Q: What does LDA give for the (100) face of perovskite calcium manganite (space group Pnma) (10.7-Å-thick slab) (remark: not the ground state)?
A: The E_vac − E_CBM is 5.6 eV.

Q: What does BLYP+D3(BJ) give for the (001) face of tin disulfide (space group Fd-3m) (7.9-Å-thick slab)?
A: The VBM depth below vacuum is 5.7 eV.
In experiments on SnS2 (2H polytype, hexagonal layered, P-3m1), the ionisation energy is 6.44 eV (single crystal, (001) face, 300 K, XPS valence band and secondary electron cut-off).

Task: estimate the LDA result for SnIn3Au4 (space group Pmm2).
Answer: N(E) within ~0.4 eV of EF 0.338 states/eV per atom

Q: What does Stillinger-Weber (force field) give for ordered HgSe0.5Te0.5 (space group P3m1)?
A: The V/N is 31 Å^3/atom.

Q: What does PET-MAD-S 1.6 (machine-learned potential) give for SnGeSc2Sb2S8 (space group C222) (remark: doubtful: the cell and its end members may not have kept one structure)?
A: The mixing energy relative to SnScSbS4 and GeScSbS4 in the I-4m2 structure is -0.855 meV atom⁻¹.

Task: estimate the PBEsol result for ordered Mg0.5Zn0.5F2 (space group I4_1md).
Answer: formation enthalpy -2.9 eV per atom

Task: estimate the PBE result for the (10-10) face of PtTe (space group P6_3/mmc) (11.0-Å-thick slab) (remark: doubtful: it includes the strain energy of another functional's geometry).
Answer: surface energy σ 0.3 J/m²

Q: What does PBEsol give for the (100) face of boron thiophosphate (space group I-4) (5.3-Å-thick slab)?
A: The surface energy σ is 0.4 J/m².

Q: What does PET-MAD-S 1.6 (machine-learned potential) give for Pt2PdLi2SN8 (space group C2/m)?
A: The incompressibility is 135 GPa.

Q: What does PW91 give for the (110) face of KCsTe3 (space group Cmc2_1) (13.9-Å-thick slab)?
A: The VBM depth below vacuum is 4.2 eV.

Task: estimate the PBE result for a neutral Ge vacancy (site 1 of 2) in SnGe2Si3N8 (space group Pm) (28-atom cell).
Answer: mean outward displacement of first-shell atoms from the defect site -0.080 angstrom and maximum host-atom displacement 0.205 angstrom

Q: What does PBE give for tantalum digermanide (space group P6_222)?
A: The lattice parameter along the a axis is 5.005 angstrom, the cell parameter along the c axis is 6.803 angstrom, the ρ_calc is 11.01 g cm⁻³, the average nearest-neighbor distance is 2.683 angstrom and the shortest interatomic distance d_min is 2.678 angstrom.
In experiments on it, a = 4.958, c = 6.751 Å (CrSi2 type) and the density is 11.392 g/cm³ (CrSi2 type, X-ray density).

Task: estimate the r²SCAN result for ordered Hf0.5Ti0.5O2 (space group I4_1/a) (remark: doubtful: it includes the strain energy of another functional's geometry).
Answer: mixing energy relative to HfO2 and TiO2 in the P42/nmc structure -62.19 meV atom⁻¹

Q: What does LDA give for the (001) face of B20 manganese monosilicide (9.0-Å-thick slab)?
A: The N(E) within ~0.2 eV of EF is 0.653 states/eV per atom, the spin polarisation in the vicinity of the Fermi level is -31.10 % and the largest on-site spin moment is 2.771 Bohr magnetons.

Q: What does PBEsol give for VLu2AsO8 (space group I-4m2)?
A: The formation enthalpy is -2.7 eV per atom.

Q: What does PBE give for Sn2Pd2TaSc (space group R3m)?
A: The elastic modulus C33 is 197.8 GPa, the elastic modulus C44 is 49.44 GPa, the Hill-averaged Poisson ratio is 0.305, the polycrystalline longitudinal sound velocity is 4.609 km/s, the S-wave velocity of the polycrystalline material is 2.441 km/s and the θD from elastic constants is 294.9 K.

Task: estimate the r²SCAN result for the (100) face of SnNi2LaSi (space group I4mm) (6.4-Å-thick slab).
Answer: vacuum work function 3.6 eV

Q: What does PBE give for Ca12N4AsP3 (space group Pm)?
A: The formation enthalpy is -1.1 eV per atom.

Task: estimate the PBEsol result for the point defect In_Ge (4-fold site) in ordered Sn1.5Ge1.5N4 (space group R-3m) (1/6 substitution).
Answer: theoretical occupied-unoccupied gap 0.000 eV

Task: estimate the r²SCAN result for the (100) face of NiPdSi2 (space group Pmn2_1) (3.4-Å-thick slab).
Answer: theoretical band gap 0.0 eV

Task: estimate the PBEsol result for a neutral P-on-Fe antisite (next to 12 Fe and 2 P) in Fe3P (space group I-4) (32-atom cell, Fe-rich).
Answer: defect formation enthalpy ΔHf 1.8 eV

Q: What does r²SCAN+D3(BJ) give for a sheet of ZrTiSe4 (space group P2/m) (1 layer) (remark: doubtful)?
A: The N(E) within ~0.2 eV of EF is 0.112 states/eV per atom.

Task: estimate the r²SCAN result for the (100) face of ordered Hf0.5Zr0.5N (space group Pmmn) (6.3-Å-thick slab).
Answer: N(E) within ~0.2 eV of EF 0.548 states/eV per atom

Task: estimate the PBEsol result for the point defect Al_Hf (6-fold site) in Hf5SiN8 (space group F-43m) (Al doping level: 10%) (remark: doubtful: the moment doesn't fit the electron count, so bands are partly filled on this k-mesh).
Answer: total magnetization of the cell 0.667 Bohr magnetons and largest on-site spin moment 0.065 Bohr magnetons

Q: What does r²SCAN+D3(BJ) give for a two-dimensional (2D) nanosheet of HfWSe4 (space group Cm) (2 monolayers)?
A: The vacuum work function is 5.8 eV.

Q: What does PET-OMat-S (machine-learned potential) give for the point defect V_S⁰ (site 1 of 3) in ordered ZrS1.5Te0.5 (space group P3m1) (pure-element reservoirs, 24-atom supercell) (remark: doubtful: it includes the strain energy of another functional's geometry)?
A: The defect formation enthalpy ΔHf is 1.9 eV.

Task: estimate the WC result for a neutral Si vacancy (site 1 of 9) in GeSi9 (space group R3m) (30-atom cell, Ge-rich) (remark: doubtful: it includes the strain energy of another functional's geometry).
Answer: defect formation enthalpy ΔHf 3.3 eV

Q: What does r²SCAN give for sodium lanthanum titanate (space group P4/mmm)?
A: The V/N is 12 Å^3/atom.

Task: estimate the revPBE+D3(BJ) result for a two-dimensional (2D) nanosheet of beta-gallium(II) sulfide (space group P6_3/mmc) (2 monolayers).
Answer: E_vac − E_CBM 3.8 eV

Q: What does PBEsol give for the point defect V_Ge⁰ in niobium digermanide (space group P3_212) (niobium-rich, 27 atoms/cell)?
A: The defect formation enthalpy ΔHf is 1.3 eV.

Task: estimate the HSE06@PBE result for NaRbH2O2 (space group Pm).
Answer: theoretical maximum gap around the Fermi energy 4.312 eV and theoretical occupied-unoccupied gap 4.312 eV

Task: estimate the r²SCAN result for Y substituting for In in InGaAl2N4 (space group P3m1) (1 in 4) (remark: doubtful: it includes the strain energy of another functional's geometry).
Answer: ΔE_sub -2.7 eV